Calculated properties

Crystal; Symmetry; System; expt.; Theory; Remark; Result
Na6AsBi; P-6m2, No. 187; -; -; GGA-PBE; without LO-TO splitting; top zone-centre optical mode 199 cm-1
Hf2Ti2CN3; Cm, No. 8; +1.6% biaxial strain in the (001) plane; -; PET-MAD-S 1.6 (machine-learned potential); -; cell volume per atom 11.1 Å³/atom
Pt2GeSi; P2_1/m, No. 11; +0.5% biaxial strain in the (001) plane; -; GGA-PBEsol; -; cell volume per atom 15.6 Å³/atom
wurtzite SiGe; P63mc; +3.6% biaxial strain in the (0001) plane, other dimensions held; -; LDA; -; lowest zone-centre optic mode frequency (negative when imaginary) 74.11 cm-1
Nb3WO8; Cmmm, No. 65; -; -; r²SCAN; -; cell volume per atom 11.6 Å³/atom
ScGaN2; P3m1, No. 156; -; -; PET-MAD-S 1.6 (machine-learned potential); without LO-TO splitting; top zone-centre optical mode 644 cm-1
SrHfMo2P6; Pma2; +0.5% biaxial strain in the (001) plane; -; GGA-PBE; -; N(E) within ~0.4 eV of EF 0.407 states/eV per atom
cubic perovskite rubidium germanium bromide; -; -; -; GGA-PBEsol; -; calculated direct band gap 0.218 eV
SnPtSe4; P-3m1; +1.5% uniaxial strain along [11-20]; -; GGA-PBE; -; N(E) within ~0.2 eV of EF 0.178 states/eV per atom
Fe5AgF12; Cmmm, No. 65; -; -; PBE+U; -; cell volume per atom 13.3 Å³/atom
β-Ga2O3; C2/m; +2% uniaxial strain along [010]; "Ga2O3 (monoclinic beta, C2/m): a = 12.219, b = 3.04, c = 5.805 Å (ceramic, powder XRD, on the paper's own axes); unstrained Ga2O3 (β, C2/m): density = 5.88 g/cm³ (X-ray density)"; GGA-PBEsol; -; "unit-cell edge length a 12.15 Å; lattice parameter b 3.111 Å; lattice parameter c 5.817 Å; mass per unit volume 5.834 g/cm³; average nearest-neighbor distance 1.868 Å; shortest O–neighbor distance in the first coordination shell 1.840 Å"
SrCaSn2O6; P4/mmm, No. 123; -; -; GGA-PBE; doubtful; hole effective mass (harmonic mean over directions) 1.082 mₑ
CuSn3O4; P4mm, No. 99; -; -; PBE+D3(BJ); not the ground state; formation energy from the elements -1.09 eV atom⁻¹
Ir2Cu; I4/mcm, No. 140; -1% biaxial strain in the (001) plane; -; PET-OMAD-S (machine-learned potential); -; cell volume per atom 13.3 Å³/atom
PdFe; P-6m2; -; -; EAM (force field); without LO-TO splitting; top zone-centre optical mode 240 cm-1
SrPbZr2O6; I-42m, No. 121; +3% uniaxial strain along [100]; -; GLLB-SC; -; calculated direct band gap 5.817 eV